Computed values

| Formula | Symmetry | Case | Functional | Remark | Result | measured |
|---|---|---|---|---|---|---|
| Sr2SiO4 | Pnma | - | DFT (r2SCAN) | - | formation enthalpy -3.24 eV per atom | formation enthalpy = -2305 kJ/mol, or -3.413 eV/atom (orthorhombic, 298 K) |
| thallium bismuth bromide (Tl$_3$BiBr$_6$) | #14 | - | DFT (PBE) | - | formation enthalpy -0.85 eV per atom | - |
| trirutile iron(II) tantalate | - | - | DFT (PBE) | - | volume 11.8 Å³ per atom | volume = 11.58 Å³/atom (diffraction) |
| lithium tellurate | #91 | - | hybrid DFT (HSE06) | - | calculated band-gap energy 4.43 eV | - |
| CsSc(SH)4 | I-4 | - | hybrid DFT (HSE06) | - | calculated E$_g$^dir 4.78 eV | - |
| tungsten(VI) oxytetrabromide | #79 | gap: HSE06 | the Bethe-Salpeter equation (on r2SCAN's bands) | - | Bethe-Salpeter binding energy E$_b$ of the first singlet exciton 0.332 eV; splitting between the lowest singlet and the lowest bright exciton 0.000 meV; total oscillator strength f$_{tot}$ of the first bright exciton 1.91 per nm³; oscillator strength f of the lowest-energy bright exciton, maximized over light polarization 2.9 per nm³; exciton singlet–triplet splitting 611.0 meV | - |
| calcium silver oxide (CaAg$_2$O$_4$) | #88 | - | DFT (r2SCAN) | - | net spin moment 0.00 μ_B/atom | - |
| Eu$_2$IBrF$_2$ | #99 | - | BEEF-vdW | the magnetic order is undecided | site magnetic moment (max.) 6.79 Bohr magnetons; J$_s$ 0.00 T; magnetic energy difference ΔE = E$_{other}$ − E$_{FM}$ (lowest-energy other order) 0.0 meV per magnetic atom | - |